Compound & Space group & System & Method & V/N [Å³ per atom] & expt. \\
\hline
NaCl-type calcium monoselenide & - & - & PBE & 26 & - \\
Si2N2O & Cmc21 & +2% uniaxial strain along [010] & PBEsol & 12 & unstrained Si2N2O (Cmc21): volume 11.70 Å³/atom (diffraction) \\
anatase (titanium(IV) oxide) & - & P = 5 GPa & LDA & 11 & TiO2 (I41/amd) at ambient pressure: volume 11.37 Å³/atom (298 K, diffraction) \\
hcp osmium & - & P = 3 GPa & PET-OMAD-S (machine-learned potential) & 14 & Os (P63/mmc) at ambient pressure: volume 13.98 Å³/atom (diffraction) \\
MoSi2-type OsAl$_{2}$ & - & - & LDA & 13 & - \\
zirconium(II) chloride & Fm$\bar{3}$m & - & LDA & 19 & ZrCl2 (R3m): volume 21.33 Å³/atom (diffraction) \\
vanadium metal & Im$\bar{3}$m & biaxial ε$_{∥}$ = -0.75%, (110) plane & PBEsol & 13 & unstrained V (Im-3m): volume 13.85 Å³/atom (300 K, diffraction) \\
titanium tantalum nitride (TiTa$_{2}$N$_{3}$) & P$\bar{6}$m2 & - & PBE & 11 & - \\